First-principles data

compound  symmetry  case  expt.  method  result
TlI3  C2/m, No. 12  gap: HSE06, wavelength: 589, thickness: 500  -  r²SCAN+rVV10  calculated Kane energy of the transition across the least direct gap 0.00 eV
SbOBr  Cmcm, No. 63  -  -  r²SCAN+D4  volume 24 Å³ per atom
GaSe  Pnnm, No. 58  -  GaSe (P-6m2): smallest direct gap 2.13 eV (10 K, quoted from Cingolani 1988); GaSe (hexagonal, layered): density 5.03 g/cm³  HSE06  calculated least direct gap 2.21 eV; density 4.64 g/cm³; energy above competing phases 95 meV/atom
LiPt4In4  R-3m, No. 166  -  -  r²SCAN, from the optical spectrum  plasma energy of the free electrons 5.49 eV
BaAlH5  Pna21  -  -  HSE06  calculated band gap 3.7 eV
Ag2GaTe2I  I-4m2, No. 119  -  -  HSE06  calculated least direct gap 0.82 eV; density 5.68 g/cm³; energy above competing phases 30 meV/atom
MgZn2N2  P-3m1  -  -  r²SCAN  electronic permittivity by r2SCAN 7.22
K3VO4  I-42m, No. 121  -  volume 17.82 Å³/atom (diffraction)  r²SCAN+rVV10  volume 18 Å³ per atom
half-Heusler MnCoSb  F-43m, No. 216  -  saturation moment per atom 1.4 μB (C1b)  r²SCAN+rVV10  largest atomic moment 3.64 μB; magnetisation 0.74 T; size of the spin polarisation at Fermi level 67 %; lead of parallel spins over the best other order 67 meV per magnetic atom
K3SbSe4  I-43m  -  -  r²SCAN+rVV10  magnetic moment 0.0 μB per atom
L11 PtCu  -  -  -  r²SCAN  formation energy -0.2 eV per atom
Li2NiO3  C2/m  -  -  r²SCAN+U  density 4.24 g/cm³
NaCl-type CsH  -  -  density 3.4 g/cm³ (298 K), cohesive energy 1.78 eV per atom (atomization energy per formula unit)  r²SCAN+rVV10  density 3.58 g/cm³; energy above competing phases 6 meV/atom; cohesive energy 1.85 eV/atom
Sr4Sb2O  I4mm  -  -  r²SCANh  magnetic moment 0.0 μB per atom
M-NdTaO4  -  -  -  r²SCAN  formation energy -3.5 eV per atom
argyrodite Li6O(PO4)Br  -  -  -  r²SCAN  density 2.73 g/cm³; energy above competing phases -2 meV/atom; cohesive energy 4.50 eV/atom
Rb2SeCl6  Fm-3m, No. 225  -  volume 27.59 Å³/atom (diffraction)  r²SCAN+rVV10  volume 27 Å³ per atom
Pr4Sc5Rh7O24  P2_1/c, No. 14  -  -  r²SCAN  volume 11 Å³ per atom
NaIrSeS  P3m1  -  -  r²SCAN  volume 19 Å³ per atom
KPd3Bi4  R-3m, No. 166  -  -  r²SCAN  volume 27 Å³ per atom
Th2AsS  P63/mmc  -  -  r²SCAN  magnetic moment 0.0 μB per atom
TiSiPo  P4/nmm, No. 129  -  -  r²SCAN+rVV10  density 7.29 g/cm³; energy above competing phases 37 meV/atom; cohesive energy 4.58 eV/atom; states at Fermi level 0.33 per eV per atom
Cs2TeO4  P4_122, No. 91  temperature: 300  -  Boltzmann equation in r²SCAN  mean lattice thermal conductivity in r2SCAN at 300 K 0.59 W/(m K); lattice thermal conductivity in its worst direction at 300 K by the Boltzmann equation in r2SCAN 0.36 W/(m K); ratio of the best direction's lattice thermal conductivity to the worst's at 300 K by the Boltzmann equation in r2SCAN 2.87; mean width of the phonons, as a share of their frequency, at 300 K by the Boltzmann equation in r2SCAN 4.1 %; share of the lattice thermal conductivity that is tunnelling between modes at 300 K by the Boltzmann equation in r2SCAN 34 %
RbGaCl4  Pnma  -  -  the Bethe-Salpeter equation (on r²SCAN's bands)  total oscillator strength of the first bright exciton 0.94 per nm³; height of the lowest singlet exciton above the lowest triplet 347.0 meV; best-polarised oscillator strength of the first bright exciton 2.8 per nm³; binding energy of the lowest singlet exciton by the Bethe-Salpeter equation 1.621 eV; height of the first bright exciton above the lowest singlet 295 meV; separation of the lowest singlet from the first that isn't dark 0.000 meV
LiMg2Au  Fm-3m, No. 225  -  -  PBEsol  magnetic moment 0.0 μB per atom
NaPd  Pm-3m, No. 221  -  -  r²SCAN  density 6.07 g/cm³; energy above competing phases 194 meV/atom; cohesive energy 2.53 eV/atom; states at Fermi level 0.23 per eV per atom
Al3BS6  P1, No. 1  -  -  r²SCAN  calculated band gap 2.8 eV
YbAg  Pm-3m  -  -  PBEsol with Hubbard-I f levels  calculated gap in the Hubbard-I limit, where it is zero or a 4f level sets it 0.0 eV
RhN2  Pnnm, No. 58  -  -  r²SCAN  density 7.87 g/cm³; energy above competing phases 258 meV/atom; cohesive energy 4.76 eV/atom; states at Fermi level 0.51 per eV per atom
Cd3Sc2Ge3O12 garnet  -  -  -  HSE06  calculated band gap 4.2 eV
SrSnP  P4/nmm  -  -  optB86b-vdW  magnetic moment 0.0 μB per atom
NaAlSi  P4/nmm, No. 129  -  -  r²SCAN  formation energy -0.1 eV per atom